We ran HSE06 hybrid DFT on monoclinic CsRb₂AuC₄N₄ (No. 9) and found that its calculated band gap is 5.42 eV.

As measured, unstrained Si3N4 (P31c) has an optical gap of 5.6 eV (powder, diffuse reflectance edge). We ran HSEsol on alpha-Si₃N₄ (No. 159) (+3% isotropic strain within the (112̄0) plane) and found that its calculated band gap is 5.99 eV.